Computed values

orthorhombic TiTaAl₆ in Cmmm, no. 65; GGA-PBE; formation energy -0.37 eV/atom
tetragonal Co₆PtNi in P4/mmm, no. 123; vdW-DF-cx; formation energy 0.00 eV/atom
monoclinic Zr₅CN₄ in C2/m, no. 12, +3% biaxial strain in the (100) plane; DFT-LDA; N(E) within ~0.2 eV of E_F 0.293 states/eV per atom
ScSi2TaO8 in I-4m2; GGA-PBEsol; formation energy -3.06 eV/atom
hexagonal CsBa₂AsBr₂ in P-6m2, no. 187, -1.5% biaxial strain in the (0001) plane; GGA-PBE; unit-cell edge length a 4.648 Å; cell parameter along the c axis 13.22 Å; D_calc 4.313 g/cm³; mean distance to the closest neighbouring atom 3.419 Å; shortest As–X distance (X in the first shell) 3.254 Å; longest As–neighbour distance in the first coordination sphere 3.254 Å
triclinic Sc₈InGaAl₂N₁₂ in P-1, no. 2, -4.5% biaxial strain in the (001) plane; r2SCAN meta-GGA (remark: without LO-TO splitting); top zone-centre optical mode 784 1/cm
L12 Ag₃In, at 15 GPa; DFT-LDA (remark: doubtful); N(E) within ~0.2 eV of E_F 0.263 states/eV per atom
trigonal HfZrS₂Se₂ in P-3m1, no. 164, +2% biaxial strain in the (0001) plane, other dimensions held; PBE+D3(BJ) (remark: without LO-TO splitting); top zone-centre optical mode 305 1/cm
cubic Ni₂ZnPb in Fm-3m, no. 225; GGA-PBEsol (remark: without LO-TO splitting); top zone-centre optical mode 175 1/cm
orthorhombic CoIrGeSi in Pmm2, no. 25; WC (remark: doubtful); spin polarization P close to the Fermi level -26.36 %
monoclinic EuGa₂P₂ in P2/m, no. 10; PBE+U; maximum site-projected spin moment 6.730 Bohr magnetons
CuAu-ordered Al₀.₅Ga₀.₅As in P-4m2, no. 115, +1.5% biaxial strain in the (110) plane; GFN1-xTB (tight binding); mean atomic volume 23.1 Å3/atom
Ni2AgAl2 in R-3m; PET-OMat-S (machine-learned potential); Hill shear modulus 45.56 GPa; E_Hill 121.7 GPa; stiffness matrix element C11 176.0 GPa; stiffness matrix element C12 110.0 GPa; stiffness matrix element C13 75.95 GPa; stiffness matrix element C33 234.0 GPa
tetragonal Li₂Cd₅ in P4/mbm, no. 127; PET-OMAD-S (machine-learned potential); mean atomic volume 19.9 Å3/atom
trigonal Sn₃N₄ in P31c, no. 159; PET-OMat-S (machine-learned potential); stiffness matrix element C44 45.65 GPa
orthorhombic MnFe₂Pt₄Co₅ in Pmmm, no. 47; GGA-PBEsol; formation energy -0.10 eV/atom
trigonal Pb₂Si₄C₃Ge₃ in P3m1, no. 156; PBE+SOC; N(E) within ~0.4 eV of E_F 0.118 states/eV per atom
orthorhombic CdZnSSe in Pmm2, no. 25, at 0.5 GPa; GGA-PBEsol (remark: doubtful); static dielectric constant κ 10.3
rorisite (CaFCl) in P4/nmm; GGA-PBEsol; bulk modulus 60 GPa
orthorhombic Hf₂ZrNbO₈ in Pmm2, no. 25, +2% biaxial strain in the (001) plane, other dimensions held; PET-OMAD-S (machine-learned potential); ΔE vs. the undeformed cell 16.36 meV/atom; ⟨σ_∥⟩ (tension positive) 11.51 GPa
Al2TeSe, sheet; PBEsol+D3(BJ); calculated minimum vertical band gap 1.810 eV
trigonal Mg₆S₄TeSe in P3, no. 143; DFT-LDA; calculated minimum vertical band gap 2.409 eV
orthorhombic ordered Cd₀.₅Hg₀.₅Te in Pmc2₁, no. 26, +3.6% uniaxial strain along [100]; r2SCAN meta-GGA; unit-cell edge length a 4.810 Å; b 7.878 Å; cell parameter along the c axis 7.557 Å; D_calc 6.590 g/cm³; mean distance to the closest neighbouring atom 2.838 Å; shortest Cd–X distance (X in the first shell) 2.838 Å
orthorhombic KScTi₂O₆ in Amm2, no. 38; r2SCAN meta-GGA; formation energy -3.20 eV/atom
NaCl-type CuCl; GFN1-xTB (tight binding); calculated minimum vertical band gap 1.768 eV [experimental value: CuCl (F-43m): band gap 3.39 eV (2 K)]
monoclinic Pt₃Ge in C2/m, no. 12; GGA-PBEsol; unit-cell edge length a 7.817 Å; b 7.810 Å; cell parameter along the c axis 5.470 Å; D_calc 18.19 g/cm³; mean distance to the closest neighbouring atom 2.492 Å; conventional-cell β 134.0 deg
RuNiCuAl3 in P3m1; AM05; N(E) within ~0.2 eV of E_F 0.513 states/eV per atom
monoclinic TiSn₃Se₈ in P2/m, no. 10, +2.25% biaxial strain in the (100) plane; PBE+D3(BJ); N(E) within ~0.4 eV of E_F 0.423 states/eV per atom; ΔE vs. the undeformed cell 7.314 meV/atom; ⟨σ_∥⟩ (tension positive) 2.010 GPa
cubic SrO in Fm-3m, no. 225, on the lattice of BaO; PBE+D3; electron effective mass 0.31 m_0 [experimental value: unstrained SrO (phase not stated): electron mass 0.54 m_e (600 to 700 K, Hall mobility)]
rhombohedral Ni₃Pb₂ in R-3m, no. 166; EAM (force field); stiffness matrix element C11 83.56 GPa; stiffness matrix element C12 84.78 GPa; stiffness matrix element C13 65.93 GPa; stiffness matrix element C33 96.37 GPa; stiffness matrix element C44 14.44 GPa
B20 RuGe in P2₁3, no. 198, -2% uniaxial strain along [110]; GGA-PBEsol; ΔE vs. the undeformed cell 4.571 meV/atom; σ_uniaxial (tensile > 0) -5.120 GPa
tetragonal GeBi₂Te₄ in I-4m2, no. 119; GGA-PBE; lowest optical-branch frequency at the BZ center (negative for an imaginary mode) -94.96 1/cm